Calculated properties

According to DFT-PBE, TiHfGe2O8 (No. 8) has an atomic volume of 12 Å^3/atom.
According to PBE+D3(BJ), Zr2S3Se (P-3m1) has an atomic volume of 22 Å^3/atom.
At the revTPSS level, Al2Ga2InAs5 (No. 8) shows an atomic volume of 24 Å^3/atom.
According to DFT-PBEsol, Fe2BiScO6 (No. 146) has an atomic volume of 11 Å^3/atom.
At the MEAM (force field) level, PtCu (P4/mmm) (at 6 GPa) shows an atomic volume of 13 Å^3/atom.
At the MACE-MPA-0 (machine-learned potential) level, CoCrY2O6 (No. 187) shows an atomic volume of 13 Å^3/atom.
According to DFT-PBEsol, Hf3Ti2MoN6 (Pm) (-0.8% biaxial strain in the (010) plane) has an atomic volume of 10 Å^3/atom.
At the rigid-ion Morse (force field) level, Sn2Sr3O7 (No. 63) shows an atomic volume of 14 Å^3/atom. Experimentally, it has a volume of 14.12 Å³/atom (diffraction).
At the Stillinger-Weber (force field) level, Zn3SSeTe (No. 156) shows an atomic volume of 24 Å^3/atom.
At the PET-OMat-S (machine-learned potential) level, NiIrGe2 (No. 31) (+1% equibiaxial strain in (001)) shows an atomic volume of 15 Å^3/atom.
At the DFT-PBE level, Pt6NbSi6 (No. 191) (under an applied pressure of 10 GPa) shows an atomic volume of 15 Å^3/atom.
According to PBEsol+D3(BJ), γ-indium(II) selenide (No. 160) has an atomic volume of 28 Å^3/atom.